Simulation summary

AM05 gives MoWFe2Ga4Ge4 (space group I-42m) a net magnetic moment μ of 0.4 μB/atom.

LAK predicts that Fe2SnGe (space group P-6m2) has a net magnetic moment μ of 1.2 μB/atom.

vdW-DF-C09 gives the (001) RuCo₄ surface (space group C2/m, no. 12) (thickness t = 5.3 Å) a net magnetic moment μ of 1.2 μB/atom.

rev-vdW-DF2 gives a sheet of tetragonal iron telluride (space group P4/nmm, no. 129) (3-layer slab) a net magnetic moment μ of 1.0 μB/atom.

Measurements on CrSb2 (I4/mcm) find a saturation moment per atom of 0.4 μB (saturation moment). DFT (PBEsol) predicts that marcasite chromium diantimonide (remark: not the ground state; doubtful: it relaxed to a cell whose proportions differ from the given one's by over 8%) has a net magnetic moment μ of 0.7 μB/atom.

DFT (r2SCAN) gives the (110) surface of MnFe2Co (space group P4mm) (6.0 Å film) a net magnetic moment μ of 2.7 μB/atom.

DFT (r2SCAN) predicts that Zr₆MnTe₂ (space group P6̄2m, no. 189) has a net magnetic moment μ of 0.3 μB/atom.

DFT (r2SCAN) gives HfZrV2S8 (space group C2/m) a net magnetic moment μ of 0.2 μB/atom.

PW91 predicts that the (110) L10 FeNi surface (thickness t = 5.2 Å) has a net magnetic moment μ of 1.7 μB/atom.

DFT (r2SCAN) gives the (110) L10 NiPd surface (thickness t = 5.7 Å) a net magnetic moment μ of 0.7 μB/atom.

DFT-LDA predicts that Fe₂CoNi (space group P4/mmm, no. 123) has a net magnetic moment μ of 1.2 μB/atom.

DFT (PBE) gives MoTa₂VO₈ (space group Cm, no. 8) a net magnetic moment μ of 0.3 μB/atom.